Ti-Nb-Al compound Ti$_{4}$Nb$_{3}$Al$_{9}$ [P4/mmm], -3% (001) biaxial strain; PBEsol; strain normal to the (001) plane: 2.927 %
silver [Im-3m]; r2SCAN; volume: 17.5 Å³/atom; vs experiment: Ag (Fm-3m): volume 17.05 Å³/atom (293 K, diffraction)
Co-Ti-Al compound Co$_{2}$TiAl$_{4}$ [Cm]; r2SCAN; volume: 13.3 Å³/atom
Sr$_{2}$HfSiO$_{6}$ [Fm-3m]; MACE-MPA-0 (machine-learned potential); longitudinal speed of sound in a polycrystal: 7.104 km/s; transverse speed of sound in a polycrystal: 4.127 km/s; elastic Debye temperature: 598.7 K